Calculations on the (11-20) surface of CuCrS2 (space group R3m) (5.2 Å film) with SCAN yield a work function of 5.27 eV.
Calculations on the (010) surface of Pt2GeSi (space group Pmc21) (12.0 Å film) with PBEsol yield a work function of 4.72 eV.
With PBE, we obtain for the (11-20) surface of Cu5Zn2 (space group R-3m) (3.9 Å film) a work function of 4.11 eV.
With LDA, we obtain for a sheet of 1T-TiSe2 (space group P-3m1) (1 layer) a work function of 5.53 eV.
With PBE, we obtain for a (001) slab of IrCoSi2 (space group P21) (13.9 Å slab) a work function of 4.60 eV.
Calculations on a (001) slab of Cu2Zn (space group Cmcm) (5.5 Å slab) with PBEsol yield a work function of 4.50 eV.
Calculations on a (010) slab of MnCoSi (space group Pnma) (7.1 Å slab) with r2SCAN yield a work function of 4.69 eV.
Calculations on a 2D slab of graphite (carbon) (space group P63/mmc) (number of layers: 1) with LDA (remark: doubtful) yield a work function of 4.61 eV. Experimentally, C (graphene monolayer, P63/mmc) has a work function of 4.47 eV (monolayer, UPS).